mBEEF run on ScAuGa (space group P-6m2) finished: mean density of states in a window of roughly ±0.4 eV centred on E_F = 0.462 states/eV per atom
PBEsol run on RuIr6Ni (space group P4/mmm), neutral Ir antisite on the Ni site (Ir_Ni), 32-atom simulation cell finished: mean density of states in a window of roughly ±0.4 eV centred on E_F = 0.976 states/eV per atom
SCAN+rVV10 run on Y2RhAl8 (space group P4/mmm) finished: mean density of states in a window of roughly ±0.4 eV centred on E_F = 0.278 states/eV per atom
rev-vdW-DF2 run on As9Se4S2 (space group P-1) (remark: doubtful: the cells may differ in a second way, such as a distortion that only some of them made, so their differences needn't come from the stated change) finished: average volume per atom = 21.7 Å³ per atom
r2SCAN run on AlNbO4 (space group F-43m), P substituting for O, 1 in 16 finished: total spin moment per cell = 1 μ_B
PBEsol run on MgCd2Y3Au2Ag (space group Amm2) finished: formation energy per atom = -0.61 eV per atom
PET-OMAD-S (machine-learned potential) run on Ta2WGe6 (space group C222), Ga at the Ge position (Ga_Ge) (next to 5 Ge, 2 Ta and 3 W), site fraction 1/24 finished: substitutional energy = -0.22 eV
r2SCAN run on TiNb2Ru3(11-20) (space group P-3m1), 6.6 Å thick film finished: WF = 4.57 eV
r2SCAN run on InGa5N3As3 (space group P3m1), C at the N position (C_N) (site 1 of 3), site fraction 1/12 (remark: doubtful: the moment doesn't fit the electron count, so bands are partly filled on this k-mesh) finished: calculated energy gap between occupied and unoccupied states = 0.000 eV
r2SCAN run on Ag3Sn(100) (space group I4/mmm), 8.4 Å thick film finished: WF = 4.34 eV
r2SCAN run on NbFe8Al3 (space group P3m1), Cd at the Al position (Cd_Al) (next to 3 Al, 12 Fe and 1 Nb), site fraction 1/9 finished: mean density of states in a window of roughly ±0.4 eV centred on E_F = 0.643 states/eV per atom, spin polarization around the Fermi energy = -16.03 %, total spin moment per cell = 51.25 μ_B, maximum local spin moment = 2.510 μ_B
LDA run on Cu4SiGeS6 (space group P1) finished: hole effective mass (harmonic mean over directions) = 0.461 mₑ
PBEsol run on rhombohedral Cs4PbBr6, Bi at the Pb position (Bi_Pb), site fraction 1/4 finished: total spin moment per cell = 1 μ_B, maximum local spin moment = 0.433 μ_B
HSE06 run on La6PS5 (space group C2/m), (010) surface, 18.6 Å film finished: WF = 2.02 eV
r2SCAN run on BaZnO2(100) (space group Pna21), 15.8 Å thick film finished: γ_surf = 0.49 J m⁻²
r2SCAN run on ScIn3GaN5 (space group Imm2), (100) surface, 3.4 Å film (remark: doubtful: the cells may differ in a second way, such as a distortion that only some of them made, so their differences needn't come from the stated change) finished: electron affinity χ = 3.69 eV
HSE06 run on Mg2CdS3(010) (space group Fdd2), 12.1 Å thick film finished: γ_surf = 0.52 J m⁻²
LDA run on W2Sn2Te3S5 (space group P1) (remark: doubtful: it includes the strain energy of another functional's geometry) finished: formation energy per atom = -0.21 eV per atom
WC run on Ag14GaGe (space group Amm2), neutral interstitial N (N_i), 32-atom simulation cell finished: mean density of states in a window of roughly ±0.4 eV centred on E_F = 0.274 states/eV per atom
CHGNet 0.3.0 (machine-learned potential) run on Ba2Fe2OSe2F2 (space group I4/mmm) finished: average volume per atom = 20.1 Å³ per atom [lab value: volume = 19.08 Å³/atom (293 K, diffraction)]
BLYP run on Mg3ScNi4 (space group P4/mmm) finished: mean density of states in a window of roughly ±0.2 eV centred on E_F = 0.576 states/eV per atom
r2SCAN+rVV10 run on V2Ti2O7(010) (space group P-1), 15.0 Å thick film finished: ionization potential = 5.54 eV
PBEsol+SOC run on MnRuNiGa (space group F-43m) finished: magnetic moment = 1.00 μB/atom
PET-MAD-S 1.6+D3(BJ) (machine-learned potential) run on Sn2PtS5Se (space group Cm) finished: formation energy per atom = -0.57 eV per atom